Computed values

SOGGA predicts that cubic Cu4PdZn3 (#229) (remark: doubtful: the cell and its end members may not have kept one structure) has an energy of mixing from PdCu and ZnCu in the Pm-3m structure of -36.75 meV/atom. r²SCAN predicts that tetragonal Hf2Sn (#140) has a density of states within about 0.2 eV of the Fermi level of 0.369 states/eV per atom, a Drude plasma energy (mean over directions) of 3.611 eV, a Drude plasma energy (in the basal plane) of 2.723 eV, a Drude plasma energy (along c) of 4.928 eV, a resistivity times mean free path, ρλ (mean over directions) of 21.54 10⁻¹⁶ Ω m² and a resistivity times mean free path, ρλ (in the basal plane) of 35.14 10⁻¹⁶ Ω m². r²SCAN predicts that orthorhombic Ba2CaF6 (#71) (with the lattice vectors of Ba2PbF6) (remark: without LO-TO splitting) has a highest zone-center phonon frequency of 303 cm-1. r²SCAN+D3(BJ) predicts that trigonal Hf2NbTe6 (#162) has a volume of 29.1 Å³/atom. PET-OMat-S (machine-learned potential) predicts that tetragonal Ag2MgS4Si (#82) has a lowest optical phonon at the zone centre (negative if imaginary) of 35.60 cm⁻¹, a mean lattice thermal conductivity at 300 K of 0.744 W/(m K), a lattice thermal conductivity across the c axis at 300 K of 0.760 W/(m K), a lattice thermal conductivity along the c axis at 300 K of 0.712 W/(m K) and a mean lattice thermal conductivity at 300 K with a single isotope of each element of 0.748 W/(m K). RS-DDH predicts that monoclinic Pt2S3Se3Ti (#8) ((001) in-plane biaxial strain of -1.5%) has a calculated band gap of 0.82 eV. r²SCAN gives trigonal Au2MgSn2Sr (#164) a lowest optical phonon at the zone centre (negative if imaginary) of 36.08 cm⁻¹. HSE predicts that CuTeF6 (Fm-3m) has a density of states within about 0.2 eV of the Fermi level of 0.139 states/eV per atom. DFT-LDA predicts that monoclinic Bi2S3Sn2Te2 (#8) has a volume of 29.0 Å³/atom. GGA-PBEsol predicts that rhombohedral Pb3S2Se2Zn (#160) (with the lattice vectors of Pb3CdS2Se2) (remark: without LO-TO splitting) has a highest zone-center phonon frequency of 223 cm-1. GGA-PBEsol gives CNGS (Ca3Ga3NbO14Si2) a highest zone-centre vibration of the computed cell of 973.4 cm⁻¹. optPBE-vdW gives rhombohedral ordered Sn0.125Si0.875 (#146) ((0001) in-plane biaxial strain of +3%) an energy relative to the unstrained cell of 15.17 meV/atom and a mean in-plane stress, positive in tension of 3.866 GPa. evGW0@r²SCAN predicts that rhombohedral ordered Cd0.25Zn0.75Se (#160) has a calculated band gap of 2.10 eV. Measurements on Cd0.25Zn0.75Se (alloy, F-43m) find a band gap of 2.46 eV (film, 15 K, photoluminescence). GGA-PBEsol predicts that Y4N2O3 (C2/m) has an elastic Debye temperature of 457.9 K. r²SCAN gives orthorhombic AgAl4Ni3 (#65) an electron-phonon coupling constant λ of 0.316 and an electrons' mean free path at 300 K of 12.15 nm. GGA-PBEsol predicts that CSi3 (P-3m1) has a bulk modulus of 110 GPa. r²SCAN+D3(BJ)-ATM predicts that monoclinic Mg2O8Sn3 (#12) has a calculated band gap of 3.13 eV. PET-OMat-S+D3(BJ) (machine-learned potential) predicts that rhombohedral AcH6Rh (#166) (remark: without LO-TO splitting) has a highest zone-center phonon frequency of 1940 cm-1. HSE predicts that monoclinic ordered Ba0.5Sr0.5N3Cl (#6) has a calculated band gap of 5.45 eV. PET-OMat-S+D3(BJ) (machine-learned potential) predicts that trigonal B6P5Sb (#157) has a shear modulus (Hill average) of 141.9 GPa, a Young's modulus (Hill average) of 325.0 GPa, a highest zone-centre vibration of the computed cell of 845.9 cm⁻¹, an energy of mixing from BP and BSb in the P63mc structure of 45.28 meV/atom, a Poisson's ratio (Hill average) of 0.145 and a Vickers hardness (empirical estimate) of 21.43 GPa. HSE predicts that rhombohedral FrI2K (#166) has a lowest optical phonon at the zone centre (negative if imaginary) of 42.51 cm⁻¹. DFT-LDA gives AgAlS2 (P3m1) a volume of 17.4 Å³/atom. Measurements on it find a volume of 18.14 Å³/atom (diffraction). RPA@r²SCAN predicts that tetragonal CrRuTaV (#99) has a formation energy of -0.27 eV/atom. SOGGA predicts that tetragonal AgAl2LiSe4 (#82) has a bulk modulus of 50 GPa.